{"compound": "O3-RhNaO2", "space_group": "No. 166", "method": "hybrid DFT (HSE06)", "theoretical band gap [eV]": 3.25, "experiment": "band gap = 1.8 eV (298 K, UV-vis diffuse reflectance)"}
{"compound": "BAs2O4F", "space_group": "No. 1", "method": "DFT-PBE", "energy of formation [eV per atom]": -1.70}
{"compound": "Ni2Ta4C3", "space_group": "No. 123", "method": "DFT (r2SCAN)", "density [g/cm³]": 13.65, "energy above competing phases [meV/atom]": 134, "cohesive energy [eV/atom]": 7.57, "states at Fermi level [per eV per atom]": 0.59}
{"compound": "Cu2TiSc", "space_group": "No. 123", "method": "DFT-PBE", "volume [Å³ per atom]": 15.9}
{"compound": "TiFeBa2O6", "space_group": "No. 166", "method": "DFT (r2SCAN)", "energy of formation [eV per atom]": -2.83}
{"compound": "MoFeMn2O6", "space_group": "No. 1", "method": "r²SCAN+U", "volume [Å³ per atom]": 11.2}
{"compound": "IrRbCs2O6", "space_group": "No. 225", "method": "DFT (r2SCAN)", "energy of formation [eV per atom]": -1.12}
{"compound": "Sn2Ni3Y", "space_group": "No. 191", "method": "DFT (r2SCAN)", "net moment [μB per atom]": 0.00}
{"compound": "NiS4", "space_group": "No. 10", "method": "r²SCAN+rVV10", "largest atomic moment [μB]": 0.85, "magnetisation [T]": 0.12, "size of the spin polarisation at Fermi level [%]": 57, "lead of parallel spins over the best other order [meV per magnetic atom]": 16}
{"compound": "MnS2", "space_group": "R-3m", "method": "DFT (r2SCAN)", "density [g/cm³]": 3.08, "energy above competing phases [meV/atom]": 8, "cohesive energy [eV/atom]": 3.82, "experiment": "MnS2 (hauerite, Pa-3): density = 3.5 g/cm³"}
{"compound": "MnGd2Te4", "space_group": "No. 227", "method": "DFT (r2SCAN)", "energy of formation [eV per atom]": -1.33}
{"compound": "ferroelectric RbH2PO4", "space_group": "No. 43", "method": "hybrid DFT (HSE06)", "volume [Å³ per atom]": 13.7, "experiment": "volume = 13.04 Å³/atom (diffraction)"}
{"compound": "GeHCl3", "space_group": "No. 62", "method": "r²SCAN+rVV10", "density [g/cm³]": 2.51, "energy above competing phases [meV/atom]": -7, "cohesive energy [eV/atom]": 2.94}
{"compound": "PbPd2Y2", "space_group": "No. 127", "method": "DFT (r2SCAN)", "energy of formation [eV per atom]": -0.90}
{"compound": "defect pyrochlore NbTlO3", "method": "r²SCAN+rVV10", "shear modulus [GPa]": 82, "Young's modulus [GPa]": 207}
{"compound": "K2Cu2CdC6N6", "space_group": "No. 12", "method": "DFT-PBEsol", "energy of formation [eV per atom]": 0.21}
{"compound": "BeLiN", "space_group": "No. 14", "method": "DFT (r2SCAN)", "density [g/cm³]": 1.97, "energy above competing phases [meV/atom]": -84, "cohesive energy [eV/atom]": 4.39}
{"compound": "Tl2Hg3Se4", "space_group": "C2/c", "system": "gap: HSE06, wavelength: 589, thickness: 500", "method": "PBE with spin-orbit coupling, by independent particles and with the shift to HSE06's gap, where absorption reaches 1 per μm", "remark": "by direct transitions alone, 0.28 eV above the indirect gap", "photon energy at which absorption reaches 1 per μm with spin-orbit coupling [eV]": 2.03}
{"compound": "Rh4CrMn3Te4", "space_group": "No. 115", "method": "DFT (r2SCAN)", "theoretical band gap [eV]": 0.00}
{"compound": "Co2La10Si5", "space_group": "No. 97", "method": "DFT (r2SCAN)", "net moment [μB per atom]": 0.06}
{"compound": "NbLa2KO6", "space_group": "No. 14", "method": "DFT (r2SCAN)", "volume [Å³ per atom]": 15.5}
{"compound": "K3SbSe4", "space_group": "No. 217", "method": "hybrid DFT (HSE06)", "theoretical band gap [eV]": 2.38}
{"compound": "Ta2CuS6", "space_group": "No. 12", "method": "rev-vdW-DF2", "volume [Å³ per atom]": 19.3}
{"compound": "FeLaCaO4", "space_group": "No. 39", "method": "r²SCAN+U", "largest atomic moment [μB]": 3.86, "magnetisation [T]": 0.00, "lead of parallel spins over the best other order [meV per magnetic atom]": -213}
{"compound": "BiHfTaO6", "space_group": "Pna21", "method": "DFT-PBEsol", "density [g/cm³]": 9.40}
{"compound": "Be3Fe", "space_group": "No. 194", "method": "DFT (r2SCAN)", "shear modulus [GPa]": 106, "Young's modulus [GPa]": 258}
{"compound": "ScBC", "space_group": "No. 63", "method": "DFT (r2SCAN)", "volume [Å³ per atom]": 10.8}
{"compound": "TaHfLi2O4", "space_group": "No. 119", "method": "DFT (r2SCAN)", "bulk modulus [GPa]": 201}
{"compound": "SnMgLi2S4", "space_group": "No. 91", "method": "DFT (r2SCAN)", "energy of formation [eV per atom]": -1.20}
{"compound": "orthorhombic Bi2SiO5", "space_group": "No. 36", "method": "DFT-PBE", "energy of formation [eV per atom]": -1.82}
{"compound": "MnK4O3I2", "space_group": "No. 11", "method": "r²SCAN+rVV10", "net moment [μB per atom]": 0.00}
{"compound": "IrV8", "space_group": "No. 148", "system": "spin-paired calculation", "method": "DFT (r2SCAN)", "energy of formation [eV per atom]": -0.28}